1. AgCuS (space group Cmcm, no. 63), (100) face, d$_{slab}$ = 7.8 Å: DFT-HSE06 calculated energy gap 2.52 eV; vs experiment: bulk AgCuS (room-temperature orthorhombic (beta), Cmc21): band gap 0.9 eV (optical diffuse reflectance)
2. In$_4$Al$_4$S$_3$Se$_5$ (space group Pm, no. 6): PBE+D3(BJ) V/N 25.8 Å3/atom
3. arsenolamprite (As), sheet, 4-layer: DFT (LDA) D(E) averaged from about 0.2 eV below to about 0.2 eV above E$_F$ 0.069 states/eV per atom
4. HfZrO$_4$ (space group P2$_1$/m, no. 11), (010) face, d$_{slab}$ = 5.4 Å: MACE-MPA-0+D3(BJ) (machine-learned potential) surface energy σ 1.87 J/m2
5. GaSe, neutral Ga vacancy in a sheet, 64-atom cell, Ga-rich: DFT-PBE formation energy 2.60 eV
6. V (space group Im-3m), Ta substituting for V, 1 in 32: DFT (LDA) D(E) averaged from about 0.4 eV below to about 0.4 eV above E$_F$ 1.603 states/eV per atom
7. Ti2CSi (space group Pmc21), (010) surface, 14.1 Å film: DFT-PBEsol surface energy σ 2.38 J/m2
8. CsCl-type RuSi (space group Pm-3m): AM05 (remark: doubtful) D(E) averaged from about 0.4 eV below to about 0.4 eV above E$_F$ 0.148 states/eV per atom
9. CoNiSi$_2$ (space group Pmc2$_1$, no. 26), (010) face, d$_{slab}$ = 23.0 Å: rev-vdW-DF2 D(E) averaged from about 0.2 eV below to about 0.2 eV above E$_F$ 0.391 states/eV per atom
10. tungstenite (WS$_2$) (space group P6$_3$/mmc, no. 194), sheet, 3-layer: LDA (VWN) calculated energy gap 1.18 eV; vs experiment: WS2 (tetralayer, P63/mmc): optical gap 1.49 eV (few layers, 4 layers, 300 K, photoluminescence)
11. GaAl$_2$N$_3$ (space group P3m1, no. 156), nitrogen-site carbon (CN) (site 2 of 6), 4.17% C-doped: PBE+D3 (remark: doubtful: the moment doesn't fit the electron count, so bands are partly filled on this k-mesh) net magnetic moment of the simulation cell (spin only) 0.516 μ_B, largest local magnetic moment (spin contribution) 0.100 μ_B
12. Ga$_2$TeSe (space group R3m, no. 160), sheet, 2-layer: PBE+D3(BJ) cleavage energy E$_{cl}$ 0.33 J/m2